Simulation summary

compound  symmetry  system  functional  remark  result  measured
Hf5C4O  No. 71  -  r2SCAN+D3(BJ)-ATM  -  V/N 12 Å³ per atom  -
Sr4CuAuAs2  No. 123  ordered P4/mmm structure with 67% unlike-atom pairs  r2SCAN  -  length of lattice vector a 5.324 Å; c-axis length 7.704 Å; mass per unit volume 5.786 g/cc; mean NN distance 3.284 Å  -
Hf2MnCo3  No. 166  -  LDA  -  bulk modulus B0 222 GPa  -
RuPt2AgCu4  R-3m  -  SevenNet-0 (machine-learned potential)  -  bulk modulus B0 165 GPa  -
RaCr2Bi2  No. 139  -1% biaxial strain parallel to (110)  r2SCAN  -  V/N 30 Å³ per atom  -
TaIrGe  P4/nmm  -  r2SCAN  -  DOS within ~0.4 eV of EF 0.294 states/eV per atom; configurational energy (F-43m ordering taken as zero) 336.8 meV atom⁻¹  -
Sc5AsO4  No. 71  -  MACE-MPA-0 (machine-learned potential)  without LO-TO splitting  highest phonon wavenumber at q = 0 (without LO–TO splitting) 441 cm⁻¹  -
KAuH3  No. 139  -  vdW-DF2  -  bulk modulus B0 20 GPa  -
AuCuZn2  No. 59  -  PBEsol  -  lowest zone-center optical phonon frequency (negative if imaginary) 60.21 cm⁻¹  -
TiAl2  No. 63  at the lattice parameters of TiSi2  PBEsol  -  calculated band gap 0.0 eV  -
YbScRh2Te2  No. 115  -0.5% biaxial strain parallel to (001)  r2SCAN  -  strain-induced change in total energy 0.689 meV atom⁻¹; avg. in-plane stress (+ = tension) -0.948 GPa  -
L10 NiFe  -  [110] axis strained uniaxially by +1.5%  MEAM (force field)  -  lowest zone-center optical phonon frequency (negative if imaginary) 155.2 cm⁻¹  -
inverse trirutile WV2O6  -  -  r2SCAN+D3(BJ)  -  DOS within ~0.4 eV of EF 0.368 states/eV per atom; spin polarization ratio near the Fermi energy 99.21 %; max. atomic spin moment ms 1.566 Bohr magnetons  ordered moment 0.9 μB (for V, neutron powder diffraction)
Ca2ZnNSb  No. 11  -1% biaxial strain parallel to (100)  HSE06  -  calculated minimum direct band gap 1.388 eV; strain-induced change in total energy 1.356 meV atom⁻¹; avg. in-plane stress (+ = tension) -1.117 GPa  -
Ba3TiO5  No. 215  -  MACE-MPA-0 (machine-learned potential)  -  longitudinal wave velocity of the polycrystalline aggregate 4.361 km/s; vt (polycrystal) 2.006 km/s; Debye temperature ΘD from the average sound velocity 246.1 K  -
Mg2Co3Ga  No. 166  -  r2SCAN  -  formation enthalpy -0.2 eV/atom  -